Computed values

As measured, unstrained Al2O3 (C2/m) has a volume of 9.37 Å³/atom (diffraction). theta-Al2O3 (-2% (001) biaxial strain) was studied in PET-MAD-S 1.6 (machine-learned potential), where its atomic volume equals 9.1 A^3/atom.
Within DFT (LDA), SnPb3S4 (space group Cmmm, No. 65) is found to have an atomic volume of 25.0 A^3/atom.
As measured, unstrained CuZn2GaS4 (I-42m) has a volume of 19.03 Å³/atom (299 K, diffraction). stannite-type CuZn2GaS4 (+1% uniaxial deformation along [001]) was studied in PET-MAD-S 1.6+D3(BJ) (machine-learned potential), where its atomic volume equals 18.8 A^3/atom.
Within DFT (PBE), MoGeSi (space group I4mm) is found to have an atomic volume of 14.5 A^3/atom.
Within WC, ordered Sc0.5In0.5N (space group R-3m, No. 166) (+1.5% (0001) biaxial strain) is found to have an atomic volume of 12.1 A^3/atom.
ordered Cd0.5Zn0.5O (space group R3m, No. 160) (-1.5% (10-10) biaxial strain) was studied in DFT (PBE), where its atomic volume equals 14.3 A^3/atom.
RuCo2NiSi8 (space group C2/m) (at 3 GPa) was studied in DFT (PBEsol), where its atomic volume equals 13.0 A^3/atom.
Cs2SnBr3I3 (space group Fmm2, No. 42) (+1.5% (001) biaxial strain) was studied in DFT (PBE), where its atomic volume equals 45.1 A^3/atom.
Within DFT (PBE), MgPb (space group R-3m, No. 166) is found to have an atomic volume of 26.8 A^3/atom.
Experiment gives unstrained PdSe2 (Pbca) a volume of 21.20 Å³/atom (diffraction). cubic PdSe2 (-0.75% (110) biaxial strain) was studied in DFT (LDA), where its atomic volume equals 18.7 A^3/atom.
Within DFT (r2SCAN), Zn2SSe (space group P3m1) is found to have an atomic volume of 21.1 A^3/atom.
Within PBE+D3(BJ), ScSb3Se4Te2 (space group R3m, No. 160) (+1% (0001) biaxial strain) is found to have an atomic volume of 27.5 A^3/atom.
TaSbO5 (space group I4mm) (at 12 GPa) was studied in DFT (PBE), where its atomic volume equals 17.2 A^3/atom.
Within DFT (PBEsol), MgMn4S6 (space group R-3, No. 148) is found to have an atomic volume of 15.2 A^3/atom.
Within rVV10, ordered Sn0.125Ge0.875S0.125Se0.875 (space group Pm, No. 6) (+1.5% uniaxial deformation along [001]) is found to have an atomic volume of 25.4 A^3/atom.
When Ni (Fm-3m) is measured, the volume is 10.94 Å³/atom (diffraction). Ni was studied in rSCAN, where its atomic volume equals 10.5 A^3/atom.
Within PET-OMAD-S (machine-learned potential), ordered PbS0.2Te0.8 (space group I4/mmm, No. 139) is found to have an atomic volume of 32.0 A^3/atom.
Within DFT (r2SCAN), Pb3Zr2TiO9 (space group Amm2, No. 38) (-1.5% (100) biaxial strain) is found to have an atomic volume of 13.7 A^3/atom.
Eu2Fe2CoGe5 (space group Ibam, No. 72) was studied in PBE+U, where its atomic volume equals 17.6 A^3/atom.
Within DFT (PBE), Y4Pd4AlBi (space group P4/m, No. 83) (+3% uniaxial deformation along [100]) is found to have an atomic volume of 22.6 A^3/atom.
Ge2Si (space group Imm2, No. 44) (pressure: 8 GPa) was studied in PET-MAD-S 1.6 (machine-learned potential), where its atomic volume equals 20.0 A^3/atom.
Within DFT (PBE), CuPt-ordered Ga0.5Al0.5As (+2% (0001) biaxial strain) is found to have an atomic volume of 24.4 A^3/atom.
Cd2ZnS2Se (space group P3m1) was studied in SevenNet-0 (machine-learned potential), where its atomic volume equals 25.3 A^3/atom.
Sr2BiNbO6 (space group Pmm2, No. 25) was studied in SevenNet-0 (machine-learned potential), where its atomic volume equals 17.6 A^3/atom.